First-principles data

Calculations on Ti₄Co₇Ge₆ (Im-3m, #229) with MACE-MPA-0 (machine-learned potential) yield a volume of 13.2 Å³ per atom.
With SevenNet-0 (machine-learned potential), we obtain for Ga₂ScAlO₆ (P4/mmm, #123) a lowest optical phonon at the zone centre (negative if imaginary) of -286.6 cm⁻¹.
With MACE-MPA-0 (machine-learned potential), we obtain for Ga₅PAs₂Sb₂ (Cm, #8) a volume of 25.3 Å³ per atom.
Calculations on FeCo₂Cu (P4/mmm, #123) (in the unit cell of FeCo₂Pd) with PBEsol yield a density of states within about 0.2 eV of the Fermi level of 0.803 states/eV per atom, a mean Fermi velocity of 3.242 10⁵ m/s, a spin polarisation near the Fermi level of -57.11 % and a largest spin moment on one atom of 2.727 μB.
With PW91, we obtain for δ-vanadium nitride a density of states within about 0.2 eV of the Fermi level of 0.810 states/eV per atom and a mean Fermi velocity of 4.441 10⁵ m/s.
With LAK, we obtain for zirconium nitride (ZrN) (P6₃/mmc, #194) (remark: doubtful) a mean Fermi velocity of 4.549 10⁵ m/s.
With rev-vdW-DF2, we obtain for Ge₂Sb₂Se₂Te₃ (Cm, #8) a computed band gap of 0.00 eV.
Calculations on Ti₆Fe₁₆Sn₇ (Fm-3m, #225) with PBE yield a net magnetic moment of 0.87 μB per atom.
Calculations on Ga₂AlN₃ (Immm, #71) ([001] axis strained uniaxially by -0.5%) with HSE06@PBE yield a computed band gap of 2.55 eV. Measurements on Ga2AlN3 (alloy, P63mc) find a band gap of 4.09 eV (film, photoluminescence peak).
With PBEsol, we obtain for lithium tantalate (LiTaO₃) (R-3, #148) (R3-ordered, unlike-pair fraction 57%) (remark: doubtful: it includes the strain energy of another functional's geometry) an energy relative to the R3c order of 173.3 meV/atom.
Calculations on AlInPAs (R3m, #160) ((11-20) plane strained biaxially by -0.8%) with GFN1-xTB (tight binding) yield an energy relative to the unstrained cell of -0.534 meV/atom and a mean in-plane stress, positive in tension of 0.281 GPa.
With SevenNet-l3i5 (machine-learned potential), we obtain for HfZr₂N₃ (P-3m1, #164) a bulk modulus of 247 GPa.